Q: What does GGA-PBEsol give for ScAg2GaS4 (C2) (C2 order)?
A: The formation energy per atom is -0.81 eV per atom.

Q: What does PET-OMAD-S+D3(BJ) (machine-learned potential) give for Cs2HI (P4/mbm) (+1% biaxial strain in the (001) plane)?
A: The min. optical phonon freq. at Γ (imag. as negative) is -39.28 1/cm.

Q: What does MACE-MPA-0 (machine-learned potential) give for orthorhombic CoFe (Pnma)?
A: The formation energy per atom is 0.06 eV per atom.

In experiments on PbZrO3 (Amm2), the volume is 14.36 Å³/atom (diffraction).
Q: What does CHGNet 0.3.0+D3(BJ) (machine-learned potential) give for orthorhombic PZO (Amm2)?
A: The cell volume per atom is 15.0 Å3/atom.

Task: estimate the r2SCAN+D3(BJ) result for Si2C3 (Imma).
Answer: cell volume per atom 11.0 Å3/atom

Q: What does GGA-PBEsol give for tetragonal Ca2Sr2Sb2Te (I4/mmm)?
A: The cell volume per atom is 37.5 Å3/atom.

Q: What does r²SCAN give for Y4AsP2Sb (Cmmm)?
A: The unit-cell parameter a is 8.296 Å, the lattice parameter b is 11.72 Å, the c is 4.132 Å, the theoretical density is 5.078 g/cm³ and the average nearest-neighbor distance is 2.897 Å.

Task: estimate the HSE result for CoNiFe6 (Cmmm) (remark: doubtful: it includes the strain energy of another functional's geometry).
Answer: formation energy per atom -0.04 eV per atom

Task: estimate the PET-OMAD-S (machine-learned potential) result for stannite SnCdCu2Te4.
Answer: cell volume per atom 29.6 Å3/atom

Q: What does SOGGA give for hexagonal Ag3Sr (P6_3/mmc)?
A: The cell volume per atom is 23.4 Å3/atom.

Task: estimate the GGA-PBEsol result for CsAcSe2 (P63/mmc).
Answer: bulk modulus B0 32 GPa

Task: estimate the r²SCAN result for tetragonal Ir2CoCr13 (P4/mmm) (remark: doubtful).
Answer: bulk modulus B0 145 GPa

In experiments on unstrained SrTiO3 (cubic, Pm-3m), the refractive index is 2.41 (mean index).
Q: What does HSE06+BSE give for tetragonal STO (+1.5% biaxial strain in the (110) plane)?
A: The refractive index at 589 nm including excitonic effects is 2.503.

Measurements on unstrained AmO2 (Fm-3m) find a volume of 12.95 Å³/atom (diffraction).
Task: estimate the GGA-PBEsol result for fluorite-type americium dioxide (+1.5% biaxial strain in the (001) plane).
Answer: cell volume per atom 12.9 Å3/atom

Q: What does GW (G₀W₀@r2SCAN) give for monoclinic ZnAg2SiSSe3 (Cm) (-1.2% biaxial strain in the (001) plane)?
A: The calculated band gap is 2.00 eV.

Task: estimate the DD-RSH-CAM result for trigonal Ca6SO2Br6 (P-31m) (on the lattice of Ca6SO2Cl6).
Answer: calculated direct gap Eg,dir 6.045 eV

Q: What does PBEsol+D3(BJ) give for Rb2Sn2PBi (P3m1)?
A: The formation energy per atom is -0.29 eV per atom.

Task: estimate the DFT-LDA result for K5H4F (R-3m).
Answer: cell volume per atom 19.4 Å3/atom

Experiment gives unstrained CoIn3 (P42/mnm) a volume of 20.70 Å³/atom (diffraction).
Q: What does r²SCAN give for CoIn3 (P42/mnm) (+1.5% uniaxial strain along [110])?
A: The cell volume per atom is 20.7 Å3/atom.

Q: What does HSE06+D3 give for triclinic SbAsSe4 (P-1)?
A: The CBM effective mass is 0.45 mₑ.

Q: What does HSE06+D3(BJ) give for trigonal MoW3S2Se4Te2 (P3m1) (remark: doubtful)?
A: The calculated band gap is 0.33 eV.

Task: estimate the SCAN0 result for trigonal Au2C2N2TeSe (P3m1).
Answer: calculated direct gap Eg,dir 0.796 eV

Q: What does r²SCAN give for orthorhombic AlIn2P3 (Imm2)?
A: The min. optical phonon freq. at Γ (imag. as negative) is 72.27 1/cm.

Task: estimate the rVV10 result for monoclinic C12H12S4 (P2_1/c) (at 0.5 GPa).
Answer: calculated direct gap Eg,dir 1.291 eV

In the lab, C4H6Cl10Si4 (P-1) shows a volume of 18.94 Å³/atom (293 K, diffraction).
Task: estimate the rVV10 result for triclinic C4H6Cl10Si4 (P-1).
Answer: cell volume per atom 18.3 Å3/atom

Task: estimate the GGA-PBEsol result for orthorhombic Pb2Ir2Mg (Pmmn) (on the lattice of MgIr2Sn2).
Answer: DOS within ~0.2 eV of EF 0.424 states/eV per atom

Task: estimate the r²SCAN result for orthorhombic Pt4Mg2B (Cmmm).
Answer: formation energy per atom -0.64 eV per atom

Q: What does HSE give for orthorhombic Al3B2As5 (Imm2)?
A: The calculated direct gap Eg,dir is 1.520 eV.

When SnSe2 (P-3m1) is measured, the electron mass is 2.9 m_e (trigonal, density-of-states).
Q: What does r2SCAN+D3(BJ) give for 1T-tin(IV) selenide?
A: The CBM effective mass is 0.33 mₑ.

Task: estimate the HSE03 result for Mo2Co5Rh (Amm2).
Answer: DOS within ~0.2 eV of EF 0.544 states/eV per atom, spin polarization around the Fermi energy 23.86 % and highest spin moment of any atom 1.698 μ_B

Q: What does EAM (force field) give for tetragonal NiPtCoCu3 (P4mm) (remark: doubtful: it relaxed to a cell whose proportions differ from the given one's by over 8%)?
A: The elastic stiffness constant C44 is 86.50 GPa, the Poisson's ratio νH in the Hill approximation is 0.335, the longitudinal sound velocity vl (polycrystalline) is 4.440 km/s, the aggregate shear-wave velocity VS is 2.210 km/s and the ΘD (elastic) is 324.2 K.

When LiNbO3 (R-3) is measured, the volume is 11.26 Å³/atom (diffraction).
Task: estimate the GGA-PBEsol result for ilmenite LN.
Answer: cell volume per atom 11.0 Å3/atom